## rhombohedral Au₄W (R3̄m, #166)
DFT-HSE06 results
mean density of states in a window of roughly ±0.2 eV centred on EF: 0.419 states/eV per atom

## tetragonal ordered In₀.₅Al₀.₅Se (P4/mmm, #123), constrained to the InSbSe₂ lattice
revTPSS results
mean density of states in a window of roughly ±0.2 eV centred on EF: 0.523 states/eV per atom
Fermi velocity averaged over the Fermi surface: 7.221 10⁵ m/s

## orthorhombic Rh₅Zr (Cmmm, #65)
DFT (LDA) results
mean density of states in a window of roughly ±0.2 eV centred on EF: 1.172 states/eV per atom

## PdTe (Fm-3m), +1.5% biaxial strain in the (001) plane
DFT-r2SCAN results
mean density of states in a window of roughly ±0.2 eV centred on EF: 0.592 states/eV per atom
Fermi velocity averaged over the Fermi surface: 9.789 10⁵ m/s
strain-induced change in total energy: 6.688 meV/atom
average in-plane normal stress (+ tensile, − compressive): 3.161 GPa

## rhombohedral RuPt (R3̄m, #166)
DFT-r2SCAN results
mean density of states in a window of roughly ±0.2 eV centred on EF: 1.363 states/eV per atom
Fermi velocity averaged over the Fermi surface: 4.484 10⁵ m/s

## TiNi4Au (F-43m), at 10 GPa
DFT-PBEsol results
mean density of states in a window of roughly ±0.2 eV centred on EF: 0.616 states/eV per atom

## monoclinic BiBaO₃ (C2/m, #12), uniaxial strain ε = +1.5% along [001]
DFT (LDA) results
mean density of states in a window of roughly ±0.2 eV centred on EF: 0.091 states/eV per atom
strain-induced change in total energy: 1.766 meV/atom
stress along the uniaxial loading direction (positive for tension): 2.382 GPa

## rhombohedral Co₃RuMo₂ (R3̄m, #166)
SCAN results
mean density of states in a window of roughly ±0.2 eV centred on EF: 0.871 states/eV per atom
spin polarization near the Fermi level: -15.27 %
maximum site-projected spin moment: 1.685 μ_B

## InRuNi2C (P4/mmm)
DFT-PBEsol results
mean density of states in a window of roughly ±0.2 eV centred on EF: 0.504 states/eV per atom
Hill-averaged shear modulus GH: 92.84 GPa
VRH-averaged elastic modulus E: 245.5 GPa
elastic stiffness coefficient c11: 340.9 GPa
elastic stiffness coefficient c12: 187.3 GPa
elastic stiffness coefficient c13: 131.4 GPa

## cubic Laves phase Ni₂Sc, uniaxial strain ε = -1% along [001]
DFT-HSE06 results
mean density of states in a window of roughly ±0.2 eV centred on EF: 0.451 states/eV per atom

## tetragonal Ti₂LaBaN₅ (P4/mmm, #123), constrained to the BaLaTi₂O₅ lattice
vdW-DF3-opt2 results
mean density of states in a window of roughly ±0.2 eV centred on EF: 0.622 states/eV per atom

## tetragonal Co₄Pt (I4/m, #87)
DFT-PBEsol results
mean density of states in a window of roughly ±0.2 eV centred on EF: 1.099 states/eV per atom
spin polarization near the Fermi level: -68.57 %
maximum site-projected spin moment: 1.664 μ_B
MAE per atom (> 0 for easy axis): 0.099 meV/atom
MAE per unit volume (positive for easy-axis anisotropy): 1.384 MJ/m³
orbital magnetic moment of the most magnetic element: 0.067 μ_B

## tetragonal GaMnGe (P4/nmm, #129), +3.6% (001) biaxial strain
LDA+SOC results
mean density of states in a window of roughly ±0.2 eV centred on EF: 0.877 states/eV per atom
maximum site-projected spin moment: 1.472 μ_B
maximum on-site orbital magnetic moment (absolute value): 0.025 μ_B
expt.: unstrained GaMnGe (Cu2Sb type, P4/nmm): ordered moment 1.66 μB (for Mn, M(I) site)

## Sc6TeSSe (Cm)
DFT-r2SCAN results
remark: doubtful: the average over energy may be far from the value at the Fermi level itself, and can even change the other way
mean density of states in a window of roughly ±0.2 eV centred on EF: 0.739 states/eV per atom

## cubic GaCoRuTa (F4̄3m, #216), -1% (111) biaxial strain
DFT-r2SCAN results
mean density of states in a window of roughly ±0.2 eV centred on EF: 0.328 states/eV per atom
Fermi velocity averaged over the Fermi surface: 3.860 10⁵ m/s
spin polarization near the Fermi level: 97.53 %
maximum site-projected spin moment: 1.128 μ_B
orbital magnetic moment of the most magnetic element: 0.044 μ_B
strain-induced change in total energy: 3.796 meV/atom

## tetragonal In₄Ti₅Si (P4/mmm, #123)
DFT-r2SCAN results
mean density of states in a window of roughly ±0.2 eV centred on EF: 0.665 states/eV per atom

## tetragonal MoZr₂Hg (P4/mmm, #123)
PBEsol+SOC results
mean density of states in a window of roughly ±0.2 eV centred on EF: 0.792 states/eV per atom
Fermi velocity averaged over the Fermi surface: 3.556 10⁵ m/s

## β-MnO₂
LDA (VWN) results
mean density of states in a window of roughly ±0.2 eV centred on EF: 0.327 states/eV per atom
maximum site-projected spin moment: 2.235 μ_B
expt.: ordered moment 2.34 μB (for Mn)

## monoclinic Cu₃Ir (C2/m, #12), +1% (001) biaxial strain
DFT (LDA) results
mean density of states in a window of roughly ±0.2 eV centred on EF: 0.671 states/eV per atom
Fermi velocity averaged over the Fermi surface: 3.814 10⁵ m/s

## orthorhombic IrBaO₂ (Cmcm, #63), +1% (010) biaxial strain
DFT-PBEsol results
mean density of states in a window of roughly ±0.2 eV centred on EF: 0.401 states/eV per atom
strain-induced change in total energy: 1.625 meV/atom
average in-plane normal stress (+ tensile, − compressive): 1.655 GPa

## trigonal In₂Pd₂AgNi (P3m1, #156), +2% (112̄0) biaxial strain
DFT-r2SCAN results
mean density of states in a window of roughly ±0.2 eV centred on EF: 0.431 states/eV per atom
strain-induced change in total energy: 7.741 meV/atom
average in-plane normal stress (+ tensile, − compressive): 3.548 GPa

## cubic InCuPdZr (F4̄3m, #216)
DFT-r2SCAN results
mean density of states in a window of roughly ±0.2 eV centred on EF: 0.373 states/eV per atom
Fermi velocity averaged over the Fermi surface: 4.899 10⁵ m/s
Hill-averaged shear modulus GH: 43.50 GPa
VRH-averaged elastic modulus E: 118.3 GPa
elastic stiffness coefficient c11: 168.3 GPa
elastic stiffness coefficient c12: 127.5 GPa

## tetragonal In₂Au₄Ca (I4/mmm, #139), -2% (100) biaxial strain
TASK results
mean density of states in a window of roughly ±0.2 eV centred on EF: 0.245 states/eV per atom

## cubic Al₄RhCo₃ (Im3̄m, #229)
DFT-PBEsol results
mean density of states in a window of roughly ±0.2 eV centred on EF: 0.412 states/eV per atom
Hill-averaged shear modulus GH: 116.5 GPa
VRH-averaged elastic modulus E: 292.1 GPa
elastic stiffness coefficient c11: 313.1 GPa
elastic stiffness coefficient c12: 139.6 GPa
elastic stiffness coefficient c44: 142.0 GPa

## tetragonal Ta₈Nb (I4/mmm, #139), constrained to the NbW₈ lattice
DFT-r2SCAN results
mean density of states in a window of roughly ±0.2 eV centred on EF: 1.147 states/eV per atom

## orthorhombic WNb (Amm2, #38), +1.6% [001] uniaxial strain, lateral dimensions fixed
optB88-vdW results
mean density of states in a window of roughly ±0.2 eV centred on EF: 0.631 states/eV per atom

## TiTaMoCo (F-43m)
r2SCAN+SOC results
mean density of states in a window of roughly ±0.2 eV centred on EF: 0.526 states/eV per atom

## orthorhombic Au₅Cr (Cmmm, #65), -3.6% [010] uniaxial strain, lateral dimensions fixed
DFT-PBEsol results
mean density of states in a window of roughly ±0.2 eV centred on EF: 0.438 states/eV per atom
spin polarization near the Fermi level: 3.14 %
maximum site-projected spin moment: 3.322 μ_B
stress along the uniaxial loading direction (positive for tension): -7.548 GPa

## tetragonal Pt₃AuY₂ (P4mm, #99)
DFT-HSE06 results
remark: doubtful
mean density of states in a window of roughly ±0.2 eV centred on EF: 0.304 states/eV per atom

## Sn4GeSiC2 (Pm), at 2 GPa
DFT-r2SCAN results
mean density of states in a window of roughly ±0.2 eV centred on EF: 0.186 states/eV per atom

## orthorhombic IrCoLa (Imma, #74), external pressure of 20 GPa
mBEEF results
mean density of states in a window of roughly ±0.2 eV centred on EF: 0.592 states/eV per atom

## GaAs (P2/m)
LDA (VWN) results
mean density of states in a window of roughly ±0.2 eV centred on EF: 0.461 states/eV per atom
Fermi velocity averaged over the Fermi surface: 11.86 10⁵ m/s